Simulation summary

[HSE] SrAlSi (I41md): calculated bandgap = 0.0 eV; vs expt.: SrAlSi (phase not stated): band gap = 0 eV (a metal, no gap)
[GGA-PBEsol] Na₂HfF₆ (P3̄1m): arithmetic mean of the Voigt and Reuss shear moduli = 23.11 GPa, aggregate Young's modulus Y (VRH) = 58.79 GPa, C11 = 65.19 GPa, C12 = 24.94 GPa, C13 = 34.83 GPa
[r²SCAN] InGa₆N₅As₂ (R3m): calculated bandgap = 0.0 eV
[GGA-PBEsol] MgY₄Se₇ (Cm): directionally averaged hole effective mass (harmonic mean) = 0.501 m0, arithmetic mean of the Voigt and Reuss shear moduli = 33.15 GPa, aggregate Young's modulus Y (VRH) = 85.19 GPa, Poisson's ratio from the Hill-averaged bulk and shear moduli = 0.285, polycrystalline longitudinal sound velocity = 4.556 km s⁻¹
[HSE] RbRaF₆ (Pm3̄), [001] axis strained by +2%, remaining dimensions unchanged (remark: doubtful: this method may have relaxed the cell to another structure than the given one): average DOS within approximately ±0.2 eV of the Fermi level = 0.557 states/eV per atom, elastic strain energy = -37.89 meV/atom, uniaxial stress (tension positive) = -5.832 GPa
[DFT-LDA] LuIn₃O₄F₄ (P1) (remark: doubtful: it includes the strain energy of another functional's geometry): formation energy from the elements = -2.7 eV per atom
[GGA-PBEsol] Cr₂Mn (Cmcm), biaxial ε∥ = +0.8%, (010) plane: cell volume per atom = 11 Å³/atom
[GGA-PBEsol] CsRb₂WO₃F₃ (R3): bulk modulus = 34 GPa
[HSE12s] Mo₂O₃ (R3̄c), under uniaxial strain of +1.5% in the [112̄0] direction: average DOS within approximately ±0.2 eV of the Fermi level = 0.112 states/eV per atom
[HISS] TaV₃Pt₄Al₄ (P4̄3m): directionally averaged hole effective mass (harmonic mean) = 0.371 m0, mixing enthalpy with respect to F4̄3m TaPtAl and F4̄3m VPtAl = 15.16 meV/atom
[GGA-PBEsol] L12 TiPd₃, under uniaxial strain of +1.5% in the [111] direction (remark: doubtful: the average over energy may be far from the value at the Fermi level itself, and can even change the other way): average DOS within approximately ±0.2 eV of the Fermi level = 0.569 states/eV per atom, mean carrier speed at the Fermi energy = 2.058 10⁵ m/s
[BLYP] Pd (Fm3̄m): cell volume per atom = 16 Å³/atom; vs expt.: volume = 14.75 Å³/atom (diffraction)
[HSE] RbH (Pm-3m): cell volume per atom = 23 Å³/atom; vs expt.: RbH (Fm-3m): volume = 27.50 Å³/atom (diffraction)
[WC] TaGe2 (P6222): average DOS within approximately ±0.2 eV of the Fermi level = 0.382 states/eV per atom
[DFT-LDA] hexagonal CdTe, under +4.5% shear between [112̄0] and [11̄00] (remark: without LO-TO splitting): highest optical phonon frequency at Γ = 160 cm^-1; vs expt.: unstrained CdTe (F-43m): highest zone-centre phonon = 141 cm⁻¹ (Raman scattering)
[HSE] MgCd₄S₅ (Imm2): calculated bandgap = 2.5 eV
[GGA-PBEsol] Ga₅AlP₂Sb₄ (P3m1) (remark: without LO-TO splitting): highest optical phonon frequency at Γ = 346 cm^-1
[GGA-PBEsol] MgV₂O₆ (C2/m) (remark: doubtful: a label or description may not fit the structure that was computed): min. optical phonon freq. at Γ (imag. as negative) = 90.35 cm^-1, average high-frequency dielectric constant = 4.098
[r²SCAN] ZnGa₂SeSTe₂ (P1), -3% (100) biaxial strain, out-of-plane dimension fixed (remark: without LO-TO splitting): highest optical phonon frequency at Γ = 341 cm^-1
[r²SCAN] Ga₂AlPSb₂ (P3m1), biaxial ε∥ = +2%, (101̄0) plane (remark: without LO-TO splitting): highest optical phonon frequency at Γ = 337 cm^-1
[HSE06+D3] InAlTe3 (P21/m) (remark: without LO-TO splitting): highest optical phonon frequency at Γ = 401 cm^-1
[GGA-PBEsol] MoB4 (P63/mmc): formation energy from the elements = -0.3 eV per atom
[r²SCAN] TiNiSb (P6₃mc): lattice parameter a = 4.225 angstrom, lattice parameter c = 6.466 angstrom, ρ_calc = 7.587 g/cm³, mean nearest-neighbour distance = 2.524 angstrom
[r²SCAN] Si₂CGe (P3m1), biaxial ε∥ = +2.4%, (0001) plane: strain along the (0001) plane normal = -0.673 %
[MACE-MPA-0 (machine-learned potential)] Ba₂AuO₃ (Immm): formation energy from the elements = -1.9 eV per atom
[CHGNet 0.3.0 (machine-learned potential)] TeSnO₄ (P2₁3): min. optical phonon freq. at Γ (imag. as negative) = -116.0 cm^-1
[PET-OMAD-S (machine-learned potential)] In₂Al₂NP₃ (C2): formation energy from the elements = -0.4 eV per atom
[PET-MAD-S 1.6 (machine-learned potential)] MgCd₂Zn₂Te₅ (R3m): C44 = 12.24 GPa, Poisson's ratio from the Hill-averaged bulk and shear moduli = 0.328, polycrystalline longitudinal sound velocity = 3.411 km s⁻¹, transverse wave speed cT in a polycrystalline solid = 1.727 km s⁻¹, Debye temperature from elastic constants = 181.3 K
[MN12-L] TaIrGe (F4̄3m): directionally averaged hole effective mass (harmonic mean) = 0.622 m0
[MACE-MPA-0 (machine-learned potential)] Ga5NP3As (R3m) (remark: without LO-TO splitting): highest optical phonon frequency at Γ = 533 cm^-1
[HISS] Sc₂CSb (P6₃/mmc): average DOS within approximately ±0.2 eV of the Fermi level = 0.223 states/eV per atom
[AM05] Mg₄Au₄Al₃Ga (P4̄3m): average DOS within approximately ±0.4 eV of the Fermi level = 0.375 states/eV per atom